Simulation summary

## orthorhombic AuNiLa2Ge4 (No. 38)
SevenNet-0 (machine-learned potential) results
volume: 21.0 Å³/atom

## orthorhombic TlU2Se6 (No. 71), +2.4% biaxial strain parallel to (001)
r2SCAN meta-GGA results
remark: doubtful
volume: 28.4 Å³/atom
observed: unstrained TlU2Se6 (Immm): volume = 26.97 Å³/atom (100 K, diffraction)